Computed values

DFT (PBE) predicts that HfZrTi2O8 [Pmmm] (+2% biaxial strain in the (001) plane) has a mean atomic volume of 12.3 Å³ per atom.
r2SCAN meta-GGA predicts that Cu [Fm-3m] has a mean atomic volume of 11.5 Å³ per atom. In the lab, Cu (Fm-3m) shows a volume of 11.81 Å³/atom (diffraction).
PET-OMat-S (machine-learned potential) predicts that BeZnSeTe [P3m1] has a mean atomic volume of 23.2 Å³ per atom.
DFT (PBEsol) predicts that ordered AgCl₀.₈Br₀.₂ [C2/m] has a mean atomic volume of 20.7 Å³ per atom.
DFT (PBE) gives In₂Ga₄P₃As₃ [P3m1] a formation energy per atom of -0.27 eV atom⁻¹.
PET-OMat-S (machine-learned potential) predicts that NbTi₃Si₂Ge₂ [Pmmm] (uniaxially strained by +2.25% along [010]) has a mean atomic volume of 16.0 Å³ per atom.
DFT-LDA predicts that ScSbTe₃ [P3m1] has a mean atomic volume of 33.7 Å³ per atom.
r2SCAN meta-GGA gives TiAg [Pm3̄m] a mean atomic volume of 17.4 Å³ per atom. Measurements on TiAg (P4/mmm) find a volume of 17.17 Å³/atom (diffraction).
DFT (PBEsol) gives BaSrZr2O6 [Amm2] a mean atomic volume of 14.4 Å³ per atom.
GFN1-xTB (tight binding) predicts that ordered InP₀.₈As₀.₂ [I4̄] has an elastic modulus C44 of 30.38 GPa.
vdW-DF-cx gives MoReS₄ [P6̄m2] a net magnetization of 0.08 μB/atom.
DFT-LDA gives ordered Ge₀.₂₅Si₀.₇₅ [P3m1] ((101̄0) biaxial strain, ε∥ = +2%, ε⊥ = 0) (remark: doubtful: the gap is so narrow that the bands may be crossed or inverted) a calculated minimum direct band gap of 0.528 eV.